First-principles data

1. NiFe8Pt (Cmmm): PBEsol average volume per atom 11.4 Å³/atom
2. Hg₃BeS₄ (P4̄3m, no. 215), (001) in-plane biaxial strain of +2.4%: PET-OMat-S (machine-learned potential) average volume per atom 23.5 Å³/atom
3. TaW3NiSi7 (Pmm2): PBEsol average volume per atom 15.0 Å³/atom
4. PdNi₅Ge₃ (Amm2, no. 38): HISS (remark: doubtful: it relaxed to a cell whose proportions differ from the given one's by over 8%) average volume per atom 12.1 Å³/atom
5. AlW₂TiC₂ (P6₃/mmc, no. 194), (0001) in-plane biaxial strain of +1.5%: SevenNet-l3i5 (machine-learned potential) average volume per atom 12.6 Å³/atom
6. Ni₅Cr (Cmmm, no. 65): PET-OMat-S (machine-learned potential) average volume per atom 10.9 Å³/atom
7. ordered Cd₀.₁₂₅Zn₀.₈₇₅O (P3m1, no. 156): MACE-MPA-0+D3(BJ) (machine-learned potential) average volume per atom 12.6 Å³/atom
8. Ir₅WTi₃Ta₃ (Cmm2, no. 35), at 10 gigapascals: PBEsol average volume per atom 14.7 Å³/atom
9. Au₅Mn (Cmmm, no. 65): HSE06 average volume per atom 17.4 Å³/atom
10. RbMg2Zn2Bi3 (R-3m): r2SCAN average volume per atom 31.1 Å³/atom
11. C₅H₅FIN (P2₁/m, no. 11): rVV10 average volume per atom 13.4 Å³/atom
12. SnGe₅SeTe₅ (Cm, no. 8), +1.5% strain applied along the [001] axis: PBEsol average volume per atom 26.4 Å³/atom
13. In3Al2Sb3As2 (Cm): HSE06 average volume per atom 29.7 Å³/atom
14. Zn₄TeSSe₂ (Pm, no. 6), Pm configuration, 62% heteroatomic pairs: PET-OMat-S (machine-learned potential) average volume per atom 24.2 Å³/atom
15. CoPtSn8 (C222): PBEsol average volume per atom 22.4 Å³/atom
16. Cu2SiSTe2 (I4mm): PBEsol average volume per atom 20.2 Å³/atom
17. Al₅GaP₆ (P31m, no. 157), -0.5% strain applied along the [112̄0] axis: SevenNet-l3i5 (machine-learned potential) average volume per atom 20.8 Å³/atom
18. Au₂Mn (I4/mmm, no. 139): PBEsol average volume per atom 16.0 Å³/atom
19. CrB₂ (R3̄m, no. 166): r2SCAN average volume per atom 7.8 Å³/atom [experimental value: CrB2 (P6/mmm): volume 7.82 Å³/atom (diffraction)]
20. Y3InS6 (Cmc21), -1.5% uniaxial strain along [100]: HSE06 average volume per atom 23.3 Å³/atom
21. ZrIn₂Se₃ (P2₁/m, no. 11), (010) in-plane biaxial strain of -1.2%: rev-vdW-DF2 average volume per atom 26.6 Å³/atom
22. Ga₃V₂Si (Fdd2, no. 43): r2SCAN average volume per atom 16.2 Å³/atom
23. ZnMg₄Se₂Te₃ (Cm, no. 8): PBEsol average volume per atom 29.3 Å³/atom
24. SnNa₂MgTe₄ (I4̄, no. 82): PET-OMat-S (machine-learned potential) (remark: doubtful: it relaxed to a cell whose proportions differ from the given one's by over 8%) average volume per atom 39.1 Å³/atom